Calculations on Na2W2O7 (sodium ditungstate) (Cmce) with r²SCAN+rVV10 yield an E_form of -2.35 eV per atom. Experiment gives Na2W2O7 (Cmce) a formation enthalpy of -2401 kJ/mol, or -2.262 eV/atom. With GGA-PBEsol, we obtain for tetragonal calcium tungsten oxide a cell length c of 11.247 Å. Measurements on CaWO4 (I41/a) find a = 5.243, c = 11.376 Å (scheelite, single crystal, single-crystal X-ray diffraction). With RPBE, we obtain for h-yttrium indium oxide an E_form of -2.40 eV per atom. Calculations on BiMn2O5 (Pbam) with HSE06+D3 yield a c33 of 308 GPa, a c44 of 88.4 GPa and a c66 of 75.9 GPa. With r²SCAN, we obtain for chalcopyrite silver thiogallate (I-42d) a polycrystalline shear modulus G of 20.2 GPa, an isotropic modulus of elasticity E of 55.2 GPa, an isotropic Poisson's ratio of 0.365, a c11 of 90.2 GPa, a c12 of 60.0 GPa and a c13 of 59.5 GPa. As measured, it has a shear modulus of 19 GPa, a Young's modulus of 52 GPa, a Poisson's ratio of 0.37, a C11 of 87.9 GPa (chalcopyrite, Brillouin scattering), a C12 of 58.4 GPa (chalcopyrite, Brillouin scattering) and a C13 of 59.6 GPa (average of published measurements). Calculations on body-centered cubic vanadium with optB88-vdW yield an average volume per atom of 13.3 Å^3/atom. Measurements on it find a volume of 13.89 Å³/atom (diffraction). With vdW-DF2, we obtain for rhombohedral antimony a bulk elastic modulus of 20 GPa. In the lab, it shows a bulk modulus of 38.7 GPa (trigonal, single crystal, 298 K, Reuss value from single-crystal elastic constants). Calculations on Al2Fe3Si4 (Cmcm) with rVV10 yield an a-axis lattice constant of 3.663 Å, a unit cell dimension b of 12.275 Å and a cell length c of 10.123 Å. In the lab, it shows a = 3.669, b = 12.385, c = 10.147 Å (293 K, diffraction, on the paper's own axes).